{"compound": "PtAg₃", "space_group": "Pm-3m", "system": "Bi_{Pt}, substituted fraction x = 1/8", "method": "DFT-r2SCAN", "density of states within about 0.4 eV of the Fermi level [states/eV per atom]": 0.257}
{"compound": "La₅Pb₃S", "space_group": "P6₃/mcm", "system": "Bi_{Pb}, substituted fraction x = 1/12", "method": "DFT-HSE06", "density of states within about 0.4 eV of the Fermi level [states/eV per atom]": 0.530}
{"compound": "Sr₃Ag₁₁", "space_group": "C2/m", "system": "Hf_{Sr} (16-fold site), substituted fraction x = 1/6", "method": "DFT-HSE06", "density of states within about 0.4 eV of the Fermi level [states/eV per atom]": 0.362}
{"compound": "TiRh₄Zn₂Ge", "space_group": "P4/mmm", "system": "Ti_{Rh}×, supercell of 32 atoms", "method": "DFT-r2SCAN", "density of states within about 0.4 eV of the Fermi level [states/eV per atom]": 0.431}
{"compound": "Sc₂Hf₂Co₃", "space_group": "R-3m", "method": "DFT-HSE06", "density of states within about 0.4 eV of the Fermi level [states/eV per atom]": 0.291}
{"compound": "Y₅AgZn₂", "space_group": "Fmmm", "method": "DFT (LDA)", "density of states within about 0.4 eV of the Fermi level [states/eV per atom]": 1.204}
{"compound": "TaNb₃Se₃S₃", "space_group": "Pm", "method": "DFT (LDA)", "density of states within about 0.4 eV of the Fermi level [states/eV per atom]": 0.481}
{"compound": "CoVS₃", "space_group": "P2₁/m", "system": "neutral vanadium-on-Co antisite defect, supercell of 30 atoms", "method": "r2SCAN+rVV10", "remark": "doubtful", "density of states within about 0.4 eV of the Fermi level [states/eV per atom]": 0.404, "spin polarisation near the Fermi level [%]": 38.92, "net spin moment of the cell [μB]": 8.005, "largest spin moment on one atom [μB]": 1.686}
{"compound": "Pt₂CuAl", "space_group": "P4/mmm", "system": "Ca_{Pt}, substituted fraction x = 1/16", "method": "r2SCAN+SOC", "density of states within about 0.4 eV of the Fermi level [states/eV per atom]": 0.250}
{"compound": "Sr₂Au₄Zn₃Ga", "space_group": "P-4m2", "system": "Ga_{Au}× (site 2 of 3), supercell of 30 atoms", "method": "vdW-DF3-opt2", "density of states within about 0.4 eV of the Fermi level [states/eV per atom]": 0.422}
{"compound": "Ba2In2Bi2P", "space_group": "C2/m", "system": "Sb substituting for Bi, 1 in 8", "method": "DFT-r2SCAN", "density of states within about 0.4 eV of the Fermi level [states/eV per atom]": 0.290}
{"compound": "WFe4Al", "space_group": "F-43m", "system": "neutral Al-on-W antisite, 24-atom cell", "method": "WC", "density of states within about 0.4 eV of the Fermi level [states/eV per atom]": 0.806, "spin polarisation near the Fermi level [%]": -4.90, "net spin moment of the cell [μB]": 27.9, "largest spin moment on one atom [μB]": 1.859}
{"compound": "La₄FeCuCo₂Ge₈", "space_group": "Cm", "method": "DFT-PBEsol", "density of states within about 0.4 eV of the Fermi level [states/eV per atom]": 0.587, "highest zone-centre vibration of the computed cell [cm⁻¹]": 323.3, "energy of mixing from La2FeCoGe4 and La2CuCoGe4 in the Amm2 structure [meV/atom]": -11.73}
{"compound": "NaPd3Si2", "space_group": "Imm2", "method": "DFT-HSE06", "density of states within about 0.4 eV of the Fermi level [states/eV per atom]": 0.176}
{"compound": "Ba₇Ca", "space_group": "Fm-3m", "system": "Ba_{Ca}×, supercell of 32 atoms", "method": "DFT-PBEsol", "density of states within about 0.4 eV of the Fermi level [states/eV per atom]": 1.669}
{"compound": "CoF₂ (cobalt(II) fluoride)", "space_group": "Pa-3", "expt.": "CoF2 (rutile, P42/mnm): ordered moment 2.57 μB (powder, for Co, neutron diffraction)", "method": "BLYP", "remark": "not the ground state", "density of states within about 0.4 eV of the Fermi level [states/eV per atom]": 1.185, "spin polarisation near the Fermi level [%]": -99.72, "largest spin moment on one atom [μB]": 2.663}
{"compound": "Ti₄MoAl₃", "space_group": "I4/mmm", "method": "DFT-PBEsol", "remark": "doubtful: the average over energy may be far from the value at the Fermi level itself, and can even change the other way", "density of states within about 0.4 eV of the Fermi level [states/eV per atom]": 0.848}
{"compound": "Ti13Ni2", "space_group": "P-1", "system": "Mo substituting for Ti (next to 3 Ni and 11 Ti), 7.69% Mo", "method": "DFT-r2SCAN", "density of states within about 0.4 eV of the Fermi level [states/eV per atom]": 1.149}
{"compound": "In₂Al₂P₃Sb", "space_group": "R3m", "system": "Te_{Sb}, substituted fraction x = 1/4", "method": "DFT-PBEsol", "density of states within about 0.4 eV of the Fermi level [states/eV per atom]": 0.192}
{"compound": "YPt₉Ga₂", "space_group": "P4/mmm", "system": "Vac_{Pt}× (site 2 of 4), supercell of 24 atoms", "method": "DFT-HSE06", "density of states within about 0.4 eV of the Fermi level [states/eV per atom]": 0.444}
{"compound": "SrCuGe₃", "space_group": "Fmm2", "method": "DFT-r2SCAN", "density of states within about 0.4 eV of the Fermi level [states/eV per atom]": 0.220}
{"compound": "SrAl", "space_group": "Cmcm", "system": "neutral C interstitial, 32-atom cell", "method": "DFT-r2SCAN", "density of states within about 0.4 eV of the Fermi level [states/eV per atom]": 0.631}
{"compound": "Ni₃AgCu₂Sn₂", "space_group": "Pm", "method": "DFT-r2SCAN", "density of states within about 0.4 eV of the Fermi level [states/eV per atom]": 0.494}
{"compound": "TaSe₃ (tantalum triselenide)", "space_group": "P2₁/m", "system": "Mg_{Ta} (site 2 of 2), substituted fraction x = 1/8", "method": "HSE12s", "density of states within about 0.4 eV of the Fermi level [states/eV per atom]": 0.172}
{"compound": "Ca₂Mg₁₀AlIn₂Ga", "space_group": "C2", "method": "rMS-RPBEl", "remark": "doubtful", "density of states within about 0.4 eV of the Fermi level [states/eV per atom]": 0.344}
{"compound": "MgRhPtAl", "space_group": "F-43m", "system": "Fe_{Rh}, substituted fraction x = 1/8", "method": "DFT-r2SCAN", "remark": "doubtful", "density of states within about 0.4 eV of the Fermi level [states/eV per atom]": 0.326}
{"compound": "Ta₂V₃Mo", "space_group": "R-3m", "system": "Ta_{V}×, supercell of 24 atoms", "method": "DFT-PBEsol", "density of states within about 0.4 eV of the Fermi level [states/eV per atom]": 0.704}
{"compound": "CuMnSeTe", "space_group": "Cm", "method": "DFT-PBEsol", "density of states within about 0.4 eV of the Fermi level [states/eV per atom]": 0.521, "largest spin moment on one atom [μB]": 3.861}
{"compound": "YCu2Ga2", "space_group": "I4/mmm", "system": "neutral Y vacancy, 25-atom cell", "method": "DFT-r2SCAN", "density of states within about 0.4 eV of the Fermi level [states/eV per atom]": 0.459}
{"compound": "Hf₂Sb", "space_group": "I4/mmm", "method": "DFT-HSE06", "density of states within about 0.4 eV of the Fermi level [states/eV per atom]": 0.560}
{"compound": "Mn5Si3-type pentaniobium trisilicide", "system": "Bi_{Si}, substituted fraction x = 1/12", "method": "DFT-HSE06", "remark": "doubtful: the average over energy may be far from the value at the Fermi level itself, and can even change the other way", "density of states within about 0.4 eV of the Fermi level [states/eV per atom]": 0.436}
{"compound": "V₅S₈ (pentavanadium octasulfide)", "space_group": "C2/m", "expt.": "ordered moment 1.5 μB (for V, neutron diffraction)", "method": "DFT-r2SCAN", "density of states within about 0.4 eV of the Fermi level [states/eV per atom]": 0.384, "spin polarisation near the Fermi level [%]": 50.57, "largest spin moment on one atom [μB]": 1.702}